OsK<sub>2</sub>CsO<sub>4</sub> in I-4m2, tetragonal by HSE06 → calculated energy gap 0.0 eV
Cs2PdH4 in P42/mnm, (100) surface, 9.2 Å film by BEEF-vdW → calculated energy gap 2.5 eV
ZrHf<sub>4</sub>STe<sub>9</sub> in Cm, monoclinic, two-dimensional structure, 2-layer by r²SCAN+D3(BJ) → calculated energy gap 0.0 eV
GdPdBi in F-43m, (110) surface, 4.7 Å film by HSE06 → calculated energy gap 0.4 eV; vs measured: bulk GdPdBi (F-43m): band gap = 0.07 eV (polycrystal, thermal activation of resistivity above room temperature)
Mg<sub>2</sub>NF in I4<sub>1</sub>/amd, tetragonal, (001) slab, d<sub>slab</sub> = 5.0 Å by MS-B86bl → calculated energy gap 1.6 eV
Pb<sub>2</sub>Rh<sub>2</sub>TiHfLi<sub>2</sub> in P-4m2, tetragonal by HSE06 → calculated energy gap 1.5 eV
Ca2Zn2SiGe in P-6m2, (11-20) surface, 6.3 Å film by HSEsol → calculated energy gap 0.0 eV
AlCo<sub>3</sub>Mn<sub>2</sub> in Cmmm, orthorhombic by HSE06 → calculated energy gap 0.0 eV
SnNi<sub>2</sub>Hf<sub>2</sub> in P4<sub>2</sub>/mnm, tetragonal, (100) slab, d<sub>slab</sub> = 14.0 Å by HSE06 → calculated energy gap 0.0 eV
NaRbO in P4/nmm, tetragonal, (100) slab, d<sub>slab</sub> = 10.1 Å by BLYP+D3(BJ) → calculated energy gap 1.4 eV
Na<sub>2</sub>SrSe<sub>2</sub> in P-3m1, trigonal by DD-r²SCANH → calculated energy gap 4.2 eV
Cs2ScAgF6 in Fm-3m, (110) surface, 9.5 Å film by r2SCAN → calculated energy gap 3.2 eV
Hg<sub>2</sub>Cu<sub>4</sub>SiGeS<sub>4</sub>Se<sub>4</sub> in P1, triclinic by HSE06 → calculated energy gap 1.0 eV
Sn<sub>5</sub>CdSe<sub>6</sub> in C2/m, monoclinic, (010) slab, d<sub>slab</sub> = 18.8 Å by HISS → calculated energy gap 0.4 eV
Ga<sub>2</sub>Pd<sub>2</sub>LaBa, (11-20) surface slab, approximately 9 Å thick, with Pb on the outermost Ga sites by HSE06 → calculated energy gap 0.0 eV
TaTiC<sub>2</sub> in P-3m1, trigonal by HSE06 → calculated energy gap 0.0 eV
L12 Ir<sub>3</sub>Ti in Pm-3m, cubic, (311) slab, d<sub>slab</sub> = 6.9 Å by r²SCAN+SOC → calculated energy gap 0.0 eV
CuAg<sub>2</sub>FrTeS in Cm, monoclinic by LAK → calculated energy gap 1.8 eV
V<sub>2</sub>OH<sub>4</sub> in C2/m, monoclinic by HISS → calculated energy gap 0.0 eV
Ag<sub>3</sub>Te<sub>2</sub> in P-42<sub>1</sub>m, tetragonal, (001) slab, d<sub>slab</sub> = 10.2 Å by HSE06 → calculated energy gap 0.0 eV
Bi<sub>4</sub>SeTe<sub>5</sub> in C2/m, monoclinic, (010) slab, d<sub>slab</sub> = 4.3 Å by HSE06 → calculated energy gap 0.7 eV
SnSeTe in C2/m, monoclinic, (110) slab, d<sub>slab</sub> = 7.6 Å by HSE06 → calculated energy gap 0.0 eV
CrMo<sub>3</sub>Nb<sub>4</sub> in P4/mmm, tetragonal, (110) slab, d<sub>slab</sub> = 9.0 Å by HSE12 → calculated energy gap 0.0 eV
W<sub>4</sub>TaTi in Cmmm, orthorhombic, (100) slab, d<sub>slab</sub> = 8.9 Å by TM → calculated energy gap 0.0 eV
Al<sub>3</sub>Pd<sub>4</sub>Zr in R-3m, rhombohedral, (10-10) slab, d<sub>slab</sub> = 3.8 Å by r2SCAN → calculated energy gap 0.0 eV
IrCo<sub>5</sub>V<sub>5</sub>Ti in Cm, monoclinic by HSE06 → calculated energy gap 0.0 eV
InIrHf in P-62m, hexagonal, (10-10) slab, d<sub>slab</sub> = 22.1 Å by HSEsol → calculated energy gap 0.0 eV
NbAgCs<sub>2</sub>S<sub>4</sub> in Fddd, orthorhombic by r2SCAN → calculated energy gap 2.5 eV
Al<sub>4</sub>Ga<sub>3</sub>Ba<sub>2</sub>Ge in P-4m2, tetragonal by HSE06 → calculated energy gap 0.0 eV
MnCu2Ge in Cmcm by HSE06 → calculated energy gap 0.0 eV
CuCoTi<sub>6</sub> in I4/mmm, tetragonal, (100) slab, d<sub>slab</sub> = 8.4 Å by HSE06 → calculated energy gap 0.0 eV
Cd<sub>2</sub>STe in Pmn2<sub>1</sub>, orthorhombic, (100) slab, d<sub>slab</sub> = 13.1 Å by HSE06 → calculated energy gap 2.2 eV